When C4H9NaO7 [P-1] is calculated with r2SCAN+rVV10, the elastic stiffness constant C24 is 1.2 GPa, the elastic stiffness constant C25 is 2.3 GPa, the elastic stiffness constant C26 is 2.3 GPa, the elastic stiffness constant C34 is -0.7 GPa, the elastic stiffness constant C35 is 5.6 GPa and the elastic stiffness constant C36 is 1.0 GPa.

When CoPtSi4 [R-3m, No. 166] is calculated with r²SCAN, the elastic stiffness constant C11 is 257 GPa, the elastic stiffness constant C12 is 122 GPa, the elastic stiffness constant C13 is 152 GPa, the elastic stiffness constant C33 is 252 GPa, the elastic stiffness constant C44 is 57.4 GPa and the elastic stiffness constant C14 is -28.2 GPa.

When CaGa4Pt2Sc [Amm2, No. 38] is calculated with r²SCAN, the elastic stiffness constant C11 is 129 GPa, the elastic stiffness constant C12 is 102 GPa, the elastic stiffness constant C13 is 66.4 GPa, the elastic stiffness constant C22 is 194 GPa, the elastic stiffness constant C23 is 75.6 GPa and the elastic stiffness constant C33 is 172 GPa.

We ran r²SCAN on RhGe13Si17P [Pm] and found that its elastic stiffness constant C46 is -0.1 GPa.

When CrSi2 (P6222) is measured, the C11 is 372.2 GPa (single crystal), the C12 is 45.3 GPa (single crystal), the C13 is 82.6 GPa (single crystal), the C33 is 385.2 GPa (single crystal) and the C44 is 149.1 GPa (single crystal). We ran r²SCAN on C40 CrSi2 [P6222] and found that its elastic stiffness constant C11 is 452 GPa, its elastic stiffness constant C12 is 71.2 GPa, its elastic stiffness constant C13 is 112 GPa, its elastic stiffness constant C33 is 455 GPa and its elastic stiffness constant C44 is 169 GPa.

We ran r²SCAN on Hf2Mg3N6Ti [C2/m, No. 12] and found that its elastic stiffness constant C46 is 39.6 GPa.

We ran r²SCAN on HfRhZr [I4mm, No. 107] and found that its elastic stiffness constant C11 is 219 GPa, its elastic stiffness constant C12 is 125 GPa, its elastic stiffness constant C13 is 114 GPa, its elastic stiffness constant C33 is 195 GPa, its elastic stiffness constant C44 is 69.5 GPa and its elastic stiffness constant C66 is 62.0 GPa.

When Mg2NSb [P63/mmc, No. 194] is calculated with r²SCAN, the elastic stiffness constant C11 is 200 GPa, the elastic stiffness constant C12 is 67.8 GPa, the elastic stiffness constant C13 is 11.9 GPa, the elastic stiffness constant C33 is 157 GPa and the elastic stiffness constant C44 is 14.6 GPa.

When Ca3GaN [Pm-3m, No. 221] is calculated with r²SCAN, the elastic stiffness constant C11 is 103 GPa, the elastic stiffness constant C12 is 30.6 GPa and the elastic stiffness constant C44 is 43.4 GPa.

When As4Ni3PdZr3 [Pm, No. 6] is calculated with r²SCAN, the elastic stiffness constant C46 is 1.8 GPa.

We ran r2SCAN+rVV10 on AsN [C2/m, No. 12] and found that its elastic stiffness constant C11 is 76.5 GPa, its elastic stiffness constant C12 is 14.8 GPa, its elastic stiffness constant C13 is 3.4 GPa, its elastic stiffness constant C22 is 76.1 GPa, its elastic stiffness constant C23 is 2.8 GPa and its elastic stiffness constant C33 is 10.5 GPa.

When AgSn2GeAs4 [I-42m] is calculated with r2SCAN+rVV10, the elastic stiffness constant C11 is 73.0 GPa, the elastic stiffness constant C12 is 49.0 GPa, the elastic stiffness constant C13 is 50.8 GPa, the elastic stiffness constant C33 is 58.0 GPa, the elastic stiffness constant C44 is 10.5 GPa and the elastic stiffness constant C66 is 3.7 GPa.

We ran r²SCAN on NbNiP2 [Pnma, No. 62] and found that its elastic stiffness constant C44 is 118 GPa, its elastic stiffness constant C55 is 86.2 GPa and its elastic stiffness constant C66 is 138 GPa.

We ran r²SCAN on Al11IrY [C2/m, No. 12] and found that its elastic stiffness constant C46 is -12.4 GPa.

We ran r²SCAN on Ga2MgSrZn2 [P-3m1, No. 164] and found that its elastic stiffness constant C11 is 134 GPa, its elastic stiffness constant C12 is 33.7 GPa, its elastic stiffness constant C13 is 23.0 GPa, its elastic stiffness constant C33 is 84.9 GPa, its elastic stiffness constant C44 is 24.2 GPa and its elastic stiffness constant C14 is 4.4 GPa.

When B4HoMo [Pbam, No. 55] is calculated with r²SCAN, the elastic stiffness constant C44 is 213 GPa, the elastic stiffness constant C55 is 210 GPa and the elastic stiffness constant C66 is 219 GPa.